First-principles data

## Ti2InN (space group R3m), (11-20) surface, 4.6 Å film
LDA results
work function φ: 3.94 eV

## La3Ti2N6, (101) slab, ~8 Å thick, indexed on the ordered crystal's axes
HSE06 results
remark: doubtful: this k-mesh is coarse for a metal
work function φ: 4.22 eV

## ordered W0.4Mo0.6 (110) surface (space group I4/mmm, no. 139), t_film = 6.7 Å
HSE06 results
work function φ: 4.85 eV

## WMo2SnS8 (space group Pm, no. 6), nanosheet, 2-layer
rev-vdW-DF2 results
work function φ: 5.76 eV

## MnPdNiGa (100) surface (space group I-4m2, no. 119), t_film = 5.7 Å
r2SCAN+rVV10 results
work function φ: 4.39 eV

## Ti2Pt3Zn2 (space group R-3m), (0001) surface, 13.2 Å film
r2SCAN results
work function φ: 4.49 eV

## Y4PdZn2Al, (10-10) slab, approximately 7 Å thick, {211} in cubic notation
PBEsol results
work function φ: 3.29 eV

## palladium (Pd), (111) surface plane, t_film = 4.5 Å
PBEsol results
work function φ: 5.36 eV
measured: work function = 5.55 eV ((111) face)